DFT results

* W3Ir (Pm-3n): DFT-PBEsol bulk modulus B 339 GPa
* ordered Mg0.25Hg0.5Zn0.25Se (I-42m): DFT-PBEsol bulk modulus B 53 GPa
* K4Ag2SbBi (Amm2): SevenNet-l3i5 (machine-learned potential) bulk modulus B 16 GPa
* rhombohedral BiI3: r²SCAN+D3(BJ) bulk modulus B 11 GPa [experiment: bulk modulus = 14 GPa (trigonal layered R-3, synchrotron XRD in diamond anvil cell)]
* ordered InP0.625As0.375 (Cm): GFN1-xTB (tight binding) bulk modulus B 62 GPa
* TiTa8 (I4/mmm): PET-MAD-S 1.6 (machine-learned potential) bulk modulus B 132 GPa
* Zr2TaSeS4Te (Cm): rVV10 bulk modulus B 35 GPa
* YTlSSe (P63mc): SevenNet-0 (machine-learned potential) bulk modulus B 40 GPa
* MgY2Ni9 (R3m): SevenNet-0 (machine-learned potential) bulk modulus B 137 GPa
* Co3Ni4 (I4/mmm): DFT-PBEsol bulk modulus B 237 GPa
* NbV2W9 (Immm): DFT (r2SCAN) bulk modulus B 287 GPa
* MoPd7 (I4/mmm): DFT-PBEsol bulk modulus B 218 GPa
* CsRb2CdF5 (Immm): SevenNet-l3i5 (machine-learned potential) bulk modulus B 29 GPa
* Y2CuAs2 (P6_3/mmc): DFT-PBEsol bulk modulus B 97 GPa
* Cd3HgSe2S2 (Amm2): PET-OMat-S (machine-learned potential) bulk modulus B 48 GPa
* BaSc2S3 (P-3m1): SevenNet-0 (machine-learned potential) bulk modulus B 66 GPa